First-principles data

C14 Al$_{2}$Zr [P6$_{3}$/mmc] by r2SCAN+rVV10//rev-vdW-DF2 => formation energy from the elements -0.6 eV per atom; vs lab value: formation enthalpy = -168.9 kJ/mol, or -0.5835 eV/atom (C14 Laves, MgZn2 type (hP12), 298 K, solution calorimetry in liquid Al)
amorphous InGaZnO4, Ga atom (bonded to 4 O; to 5 O without the defect; 2.21 Å from the defect) at an O vacancy (charge +2; the missing O was bonded to 1 In and 2 Ga; nearest metals Ga at 1.9 Å, Ga at 2.2 Å, In at 2.3 Å, Zn at 2.8 Å and Zn at 2.9 Å) by HSE06 on r2SCAN geometries (remark: such values missed their lab check; a learned potential made the glass) => ⁷¹Ga C_Q 21.1 MHz
gas-phase reaction W(NEtMe)6 → W(NEtMe)5 + NEtMe by a collision-limit estimate on r2SCAN-D4//PBE0-D3(BJ) (remark: not checked against measurements) => upper bound on log10(k∞/s⁻¹) at 200 °C -0.5, upper bound on log10(k∞/s⁻¹) at 300 °C 3.5, upper bound on log10(k∞/s⁻¹) at 400 °C 6.2
rutile TiO2 with 2 Al for Ti and 1 O vacancy in 16 formula units, lowest arrangement found, (101) film at 0% biaxial strain, space group Fmm2, the ideal rutile cell's axes by PBEsol on r2SCAN+rVV10 geometries (remark: this method missed its lab check; functionals give different space groups; for one orientation of the dopants) => ion-clamped dielectric constant in the a direction 6.22, ε^∞_bb 6.22, optical-frequency dielectric constant for E ∥ c 7.68